DFT results

Q: What does HSE give for FeRbCs2F6 in I4/m?
A: The calculated band gap Eg is 5.13 eV.

Task: estimate the HSE result for Mg2RuH6 in Fm-3m (-1% uniaxial strain along [111]).
Answer: unit-cell parameter a 6.565 Å, density 3.656 g/cm3, mean nearest-neighbour distance 1.811 Å, shortest Ru nearest-neighbour distance 1.667 Å, longest Ru–X distance (X = first-shell neighbor) 1.667 Å and average transverse strain 0.229 %

Q: What does r²SCAN give for SiO2 in Fd-3m (+3% uniaxial strain along [111])?
A: The energy relative to the unstrained structure is 10.11 meV/atom and the stress along the uniaxial loading direction (positive for tension) is 6.614 GPa.

Task: estimate the GGA-PBEsol result for Zn7Pt in Fm-3m.
Answer: bulk modulus B0 125 GPa

Q: What does PET-OMAD-S (machine-learned potential) give for InHf3N in Pm-3m?
A: The volume is 17.2 A^3/atom.

Q: What does GGA-PBEsol give for NbZrC in P-3m1?
A: The density of states within about 0.4 eV of the Fermi energy is 0.737 states/eV per atom.

Q: What does GGA-PBEsol give for GaCuPd2 in P4/mmm (-0.8% biaxial strain in the (001) plane)?
A: The density of states within about 0.2 eV of the Fermi energy is 0.185 states/eV per atom, the Fermi-surface average of vF is 6.042 10⁵ m/s, the energy relative to the unstrained structure is 1.089 meV/atom and the mean in-plane stress (negative in compression) is -1.476 GPa.

Q: What does PET-OMAD-S (machine-learned potential) give for KAl6 in Pm-3m?
A: The elastic stiffness coefficient c11 is 86.48 GPa, the elastic stiffness coefficient c12 is 9.49 GPa and the elastic stiffness coefficient c44 is -2.36 GPa.

Task: estimate the r²SCAN result for SnMg2S4 in Cmc21.
Answer: volume 20.3 A^3/atom

When Ni (Fm-3m) is measured, the ordered moment is 0.6 μB (for Ni, reduced to saturation at 0 K), the shear modulus is 78 GPa (approximate) and the Young's modulus is 200 GPa (fcc).
Q: What does LDA give for Ni in Fm-3m?
A: The density of states within about 0.2 eV of the Fermi energy is 1.647 states/eV per atom, the Fermi-surface average of vF is 2.869 10⁵ m/s, the spin polarisation in the vicinity of the Fermi level is -79.80 %, the largest on-site spin moment is 0.633 Bohr magnetons, the VRH shear modulus G is 115.6 GPa and the VRH-averaged elastic modulus E is 302.1 GPa.

Q: What does GGA-PBEsol give for SiGe in Pmma?
A: The Debye temperature derived from elastic moduli is 448.9 K.

Task: estimate the WC result for Ga4Zn3Sr2Si in P-4m2.
Answer: density of states within about 0.2 eV of the Fermi energy 0.287 states/eV per atom

Q: What does r²SCAN give for Zn6Fe in Fm-3m (+3% biaxial strain in the (111) plane)?
A: The density of states within about 0.2 eV of the Fermi energy is 0.361 states/eV per atom, the spin polarisation in the vicinity of the Fermi level is -9.15 %, the largest on-site spin moment is 2.317 Bohr magnetons, the energy relative to the unstrained structure is 14.11 meV/atom and the mean in-plane stress (negative in compression) is 4.533 GPa.

Q: What does rev-vdW-DF2 give for CdAsI in P21/m (+3% biaxial strain in the (001) plane, other dimensions held)?
A: The density of states within about 0.2 eV of the Fermi energy is 0.218 states/eV per atom.

Experimentally, unstrained TaKO3 (Pm-3m) has a volume of 12.69 Å³/atom (298 K, diffraction).
Q: What does r2SCAN-L give for TaKO3 in Pm-3m (-0.5% biaxial strain in the (110) plane)?
A: The volume is 12.7 A^3/atom.

Task: estimate the GGA-PBEsol result for NiPt6ReMn in Fmm2 (remark: doubtful).
Answer: density of states within about 0.2 eV of the Fermi energy 0.922 states/eV per atom, spin polarisation in the vicinity of the Fermi level -11.50 % and largest on-site spin moment 2.770 Bohr magnetons

Q: What does HSE give for CsIBr6 in P-1 (started as P1) (remark: doubtful: it relaxed to a cell whose proportions differ from the given one's by over 8%)?
A: The volume is 44.4 A^3/atom.

Task: estimate the GGA-PBEsol result for BiYO3 in P-3m1.
Answer: reciprocal of the direction-averaged inverse hole effective mass 0.921 m₀

Task: estimate the r2SCAN+D3(BJ) result for TaOBr3 in Aem2 (remark: doubtful: the result may have an error that comes from the set-up or the analysis).
Answer: electron band mass 1.79 m₀

Task: estimate the r²SCAN result for Co6TiTa in Pmm2 (remark: doubtful).
Answer: total magnetic moment per atom 0.88 Bohr magnetons per atom

Q: What does GGA-PBEsol give for W4V2C3N3 in P3m1?
A: The formation enthalpy is -0.49 eV atom⁻¹.

Q: What does GGA-PBEsol give for Pd7Sn3 in C2/m (+3% biaxial strain in the (001) plane, other dimensions held)?
A: The density of states within about 0.2 eV of the Fermi energy is 0.431 states/eV per atom, the energy relative to the unstrained structure is 30.08 meV/atom and the mean in-plane stress (negative in compression) is 9.056 GPa.

Q: What does GGA-PBEsol give for rhombohedral FeBiO3 (-2% biaxial strain in the (11-20) plane) (remark: doubtful)?
A: The reciprocal of the direction-averaged inverse hole effective mass is 3.199 m₀.

Task: estimate the SCAN+rVV10 result for ReCs3H6 in Fm-3m.
Answer: volume 19.4 A^3/atom